DFT results

Sr2LaTaO6 (space group C2/m) by HLE16 (remark: doubtful) -> hole mass (harmonic mean over directions) 5.719 m_e
AgLi₂LaP₂ (space group P-3m1, #164) by Hartree-Fock -> calculated band gap 5.9 eV
TlPSSe2 (space group Immm), on the lattice of CsPSSe2 by r2SCAN -> calculated smallest direct gap 1.560 eV
AgAlS₂ (space group P-4m2, #115) by ωB97X -> volume 22 Å³/atom [lab value: AgAlS2 (P3m1): volume = 18.14 Å³/atom (diffraction)]